{"compound": "SnZnSeTe", "space_group": "Pmn21", "method": "rVV10", "lowest Γ-point phonon frequency excluding acoustic modes (imaginary reported as negative) [cm^-1]": 17.65}
{"compound": "orthorhombic ordered Mg0.75Zn0.25O", "space_group": "#65", "system": "+2% equibiaxial strain in (001)", "method": "r2SCAN", "distance from O to its farthest first-shell neighbor [Å]": 2.178, "out-of-plane strain ε_⊥ for the (001) orientation [%]": -0.974}
{"compound": "rhombohedral Hf2PSe2", "space_group": "#166", "method": "r2SCAN+D3(BJ)-ATM", "electronic density of states near the Fermi level (within about 0.2 eV) [states/eV per atom]": 0.279}
{"compound": "rhombohedral LaCu", "space_group": "#166", "method": "MS1", "electronic density of states near the Fermi level (within about 0.2 eV) [states/eV per atom]": 1.181}
{"compound": "HfNbRuCu", "space_group": "Pmmm", "method": "MACE-MPA-0 (machine-learned potential)", "cell volume per atom [A^3/atom]": 16.2}
{"compound": "cubic RuPt7", "space_group": "#225", "method": "PBEsol", "enthalpy of formation [eV per atom]": 0.03}
{"compound": "monoclinic CuHg2InTe4", "space_group": "#8", "system": "under biaxial strain of +3.6% in the (010) plane, other dimensions fixed", "method": "r2SCAN", "average nearest-neighbor distance ⟨d_NN⟩ [Å]": 2.773, "shortest Hg nearest-neighbour distance [Å]": 2.835, "distance from Hg to its farthest first-shell neighbor [Å]": 2.969}
{"compound": "monoclinic GaS", "space_group": "#12", "method": "rVV10", "cell volume per atom [A^3/atom]": 22.4, "experimental value": "GaS (P63/mmc): volume 21.57 Å³/atom (diffraction)"}
{"compound": "rhombohedral Zn3S2Se", "space_group": "#160", "method": "HSE06", "calculated VBM–CBM gap [eV]": 2.75}
{"compound": "cubic Y2Ni6B", "space_group": "#225", "method": "HSE06", "enthalpy of formation [eV per atom]": -0.39}
{"compound": "InGa5As6", "space_group": "R3", "method": "r2SCAN", "remark": "without LO-TO splitting", "highest phonon wavenumber at q = 0 (without LO–TO splitting) [cm^-1]": 266}
{"compound": "cubic Au3As", "space_group": "#221", "method": "PBEsol", "calculated direct band gap [eV]": 0.332}
{"compound": "In4AlP3Sb2", "space_group": "Imm2", "system": "on the lattice of In4AlAs3Sb2", "method": "HSE06", "calculated VBM–CBM gap [eV]": 0.40}
{"compound": "Ti2InB6", "space_group": "R-3m", "method": "PBEsol", "elastic modulus C33 [GPa]": 377.0, "elastic modulus C44 [GPa]": 145.5, "Voigt-Reuss-Hill Poisson ratio ν_VRH": 0.195, "isotropic aggregate V_P [km s⁻¹]": 9.036, "polycrystalline shear wave velocity [km s⁻¹]": 5.564, "Debye characteristic temperature from elastic data [K]": 871.9}
{"compound": "tetragonal LiLa2AuO2Te2", "space_group": "#115", "method": "MVS", "electron band mass [m_0]": 1.55}
{"compound": "cubic V6PtIn", "space_group": "#200", "method": "HSE06", "electronic density of states near the Fermi level (within about 0.2 eV) [states/eV per atom]": 0.712}
{"compound": "MgZnCd2Te4", "space_group": "Cm", "system": "+3% biaxial strain in the (010) plane", "method": "PET-MAD-S 1.6 (machine-learned potential)", "cell volume per atom [A^3/atom]": 34.2}
{"compound": "Ba3Sr5Ge16", "space_group": "Pm", "method": "PBEsol", "remark": "doubtful: the result may have an error that comes from the set-up or the analysis", "mean distance between the Ge site and its first-shell neighbors [Å]": 2.961}
{"compound": "monoclinic InBiO4", "space_group": "#15", "method": "LDA", "electronic density of states near the Fermi level (within about 0.4 eV) [states/eV per atom]": 0.390}
{"compound": "MgCdSeS", "space_group": "Pmm2", "method": "PET-OMAD-S (machine-learned potential)", "remark": "without LO-TO splitting", "highest phonon wavenumber at q = 0 (without LO–TO splitting) [cm^-1]": 265}
{"compound": "monoclinic PtS6F2", "space_group": "#12", "system": "fixed NiS6F2 cell", "method": "r2SCAN+rVV10", "average nearest-neighbor distance ⟨d_NN⟩ [Å]": 2.021, "average of the 2 shortest interatomic distances from the Pt site [Å]": 1.966}
{"compound": "tetragonal BeOsSn", "space_group": "#107", "method": "PBEsol", "cell volume per atom [A^3/atom]": 14.2}
{"compound": "orthorhombic Cu2CdGeS2Se2", "space_group": "#42", "system": "-1.2% equibiaxial strain in (001)", "method": "r2SCAN", "lowest Γ-point phonon frequency excluding acoustic modes (imaginary reported as negative) [cm^-1]": 52.43}
{"compound": "tetragonal LaCu2BiO2Se2", "space_group": "#99", "system": "+1.5% equibiaxial strain in (100)", "method": "HSE06", "calculated VBM–CBM gap [eV]": 0.87}
{"compound": "tetragonal ZnBeSi2As4", "space_group": "#82", "method": "B1WC", "calculated VBM–CBM gap [eV]": 1.82}
{"compound": "two-layer pseudowollastonite (CaSiO3)", "space_group": "#15", "system": "uniaxial strain ε = +2.4% along [001]", "method": "r2SCAN", "calculated direct band gap [eV]": 5.427}
{"compound": "orthorhombic ordered Sr0.5Ca0.5Br2", "space_group": "#65", "method": "PBEsol", "electron band mass [m_0]": 0.39}
{"compound": "monoclinic BeZnS2", "space_group": "#8", "method": "HLE17", "directionally averaged hole effective mass (harmonic mean) [m_0]": 0.612}
{"compound": "CdHgS2", "space_group": "P-4m2", "system": "at 8 GPa", "method": "AM05", "remark": "without LO-TO splitting", "highest phonon wavenumber at q = 0 (without LO–TO splitting) [cm^-1]": 332}
{"compound": "rhombohedral Ga3In2S2", "space_group": "#166", "method": "LDA", "electronic density of states near the Fermi level (within about 0.2 eV) [states/eV per atom]": 0.333}
{"compound": "trigonal BeZnSe2", "space_group": "#156", "system": "uniaxial strain ε = -1.5% along [0001]", "method": "PBEsol", "cell volume per atom [A^3/atom]": 19.5}
{"compound": "antiperovskite Sr3SnO", "space_group": "#221", "system": "uniaxial strain ε = +1.6% along [001]", "method": "AM05", "remark": "without LO-TO splitting", "highest phonon wavenumber at q = 0 (without LO–TO splitting) [cm^-1]": 247}